{"compound": "tetragonal ordered Hf0.5Zr0.5GeO4", "space_group": "P422, no. 89", "system": "(001) plane strained biaxially by +1.2%", "method": "GGA-PBEsol", "energy relative to the unstrained cell [meV/atom]": 3.809, "mean in-plane stress, positive in tension [GPa]": 5.237}
{"compound": "L12 Cu3Au", "space_group": "Pm-3m, no. 221", "system": "(001) plane strained biaxially by +1.6%", "method": "GGA-PBE", "volume [Å³/atom]": 13.7, "expt.": "unstrained Cu3Au (Pm-3m): volume = 13.08 Å³/atom (diffraction)"}
{"compound": "trigonal ordered In0.5Al0.5N", "space_group": "P3m1, no. 156", "system": "+0.5% uniaxial deformation along [0001]", "method": "GGA-PBEsol", "remark": "without LO-TO splitting", "top optical phonon [cm-1]": 702}
{"compound": "rhombohedral ordered RuGe0.75Si0.25", "space_group": "R3, no. 146", "method": "GGA-PBE", "energy of formation [eV/atom]": -0.34}
{"compound": "trigonal NaRbSeO4", "space_group": "P-3m1, no. 164", "method": "HSE06@PBE", "calculated band gap [eV]": 5.58}
{"compound": "orthorhombic FeTeO4", "space_group": "Cmmm, no. 65", "method": "r²SCAN", "remark": "not the ground state; doubtful", "density of states within about 0.4 eV of the Fermi level [states/eV per atom]": 0.283, "spin polarisation near the Fermi level [%]": -67.44}
{"compound": "tetragonal ordered SrTi0.5Hf0.5O3", "space_group": "I4/m, no. 87", "method": "r²SCAN", "volume [Å³/atom]": 12.8}
{"compound": "GeSiCSn", "space_group": "Pm", "method": "LAK", "density of states within about 0.2 eV of the Fermi level [states/eV per atom]": 0.274}
{"compound": "orthorhombic titanium orthosilicate", "space_group": "Cmmm, no. 65", "method": "LDA+U", "mean electron mass [m_e]": 0.90}
{"compound": "tetragonal ZrPbBa2O6", "space_group": "P4/mmm, no. 123", "method": "HSE", "calculated band gap [eV]": 2.81}
{"compound": "Mn6AgZnN2", "space_group": "P4/mmm", "system": "+3% uniaxial strain along [110]", "method": "SevenNet-0 (machine-learned potential)", "volume [Å³/atom]": 12.2}
{"compound": "SnPbGe2", "space_group": "Pmm2", "method": "GGA-PBEsol", "energy of formation [eV/atom]": 0.18}